First-principles data

PbO2 (lead dioxide) (I4_1/amd, No. 141) by PET-MAD-S 1.6 (machine-learned potential) (remark: without LO-TO splitting) => highest Γ-point phonon frequency 628 cm-1 [lab value: PbO2 (P42/mnm): highest zone-centre phonon = 653 cm⁻¹ (Raman)]
CdHfO3 (Cmcm) by hybrid DFT (HSE06) (remark: without LO-TO splitting) => highest Γ-point phonon frequency 695 cm-1
CoB (P-6m2), on the lattice of RuB by hybrid DFT (HSE06) (remark: without LO-TO splitting) => highest Γ-point phonon frequency 418 cm-1
NiPt3Si8 (Pm-3m, No. 221) by DFT (LDA) (remark: without LO-TO splitting) => highest Γ-point phonon frequency 415 cm-1
AuC4N4Rb3 (R3c, No. 161), on the lattice of K3AuC4N4 by DFT (r2SCAN) (remark: without LO-TO splitting) => highest Γ-point phonon frequency 2154 cm-1
Au2CuGeSr (Imm2, No. 44) by PET-MAD-S 1.6 (machine-learned potential) (remark: without LO-TO splitting) => highest Γ-point phonon frequency 233 cm-1
N2SrTa (R-3m, No. 166), on the lattice of CaTaN2 by PET-OMat-S (machine-learned potential) (remark: without LO-TO splitting) => highest Γ-point phonon frequency 636 cm-1
Ca3O4Zn (Cmmm, No. 65) by DFT (r2SCAN) (remark: without LO-TO splitting) => highest Γ-point phonon frequency 527 cm-1
AlB2N3 (P6_3mc, No. 186), at 8 GPa by DFT-PBEsol (remark: without LO-TO splitting) => highest Γ-point phonon frequency 1265 cm-1
InAlPb2 (P4/mmm) by DFT-PBEsol (remark: without LO-TO splitting) => highest Γ-point phonon frequency 183 cm-1
GeMn2S4 (I-42m, No. 121) by PET-OMat-S (machine-learned potential) (remark: doubtful: it relaxed to a cell whose proportions differ from the given one's by over 8%; without LO-TO splitting) => highest Γ-point phonon frequency 365 cm-1
L12 NiPt3 (Pm-3m, No. 221) by MACE-MPA-0 (machine-learned potential) (remark: without LO-TO splitting) => highest Γ-point phonon frequency 193 cm-1
AsPPdRb2 (P2_1/m, No. 11), +2.4% biaxial strain in the (001) plane, other dimensions held by DFT (r2SCAN) (remark: without LO-TO splitting) => highest Γ-point phonon frequency 402 cm-1
AlHfNiPd (F-43m, No. 216) by DFT-PBEsol (remark: without LO-TO splitting) => highest Γ-point phonon frequency 259 cm-1
AgLu2Mg (Fm-3m, No. 225) by PET-OMat-S (machine-learned potential) (remark: without LO-TO splitting) => highest Γ-point phonon frequency 227 cm-1
NiO2Sb (C222_1, No. 20), +3% uniaxial strain along [100] by MACE-MPA-0 (machine-learned potential) (remark: doubtful: it relaxed to a cell whose proportions differ from the given one's by over 8%; without LO-TO splitting) => highest Γ-point phonon frequency 514 cm-1
AgNa3Te (P6_3/m, No. 176) by DFT-PBEsol (remark: without LO-TO splitting) => highest Γ-point phonon frequency 265 cm-1
MgSe3TeZn3 (P3m1, No. 156), -0.5% biaxial strain in the (11-20) plane by DFT (r2SCAN) (remark: without LO-TO splitting) => highest Γ-point phonon frequency 308 cm-1
Ba2Bi (I4/mmm, No. 139) by PET-MAD-S 1.6 (machine-learned potential) (remark: without LO-TO splitting) => highest Γ-point phonon frequency 89 cm-1
Ag3Li (Pm-3m, No. 221) by DFT (r2SCAN) (remark: without LO-TO splitting) => highest Γ-point phonon frequency 294 cm-1
Al5As2Sb3 (Cm, No. 8) by hybrid DFT (HSE06) (remark: without LO-TO splitting) => highest Γ-point phonon frequency 351 cm-1
CaGaH5 (F-43m, No. 216) by DFT (r2SCAN) (remark: without LO-TO splitting) => highest Γ-point phonon frequency 1939 cm-1
Cs2GeP2 (Ibam), -3.6% biaxial strain in the (100) plane by HSEsol+SOC (remark: without LO-TO splitting) => highest Γ-point phonon frequency 391 cm-1
CHfInNb (P-3m1, No. 164) by DFT-PBEsol (remark: without LO-TO splitting) => highest Γ-point phonon frequency 632 cm-1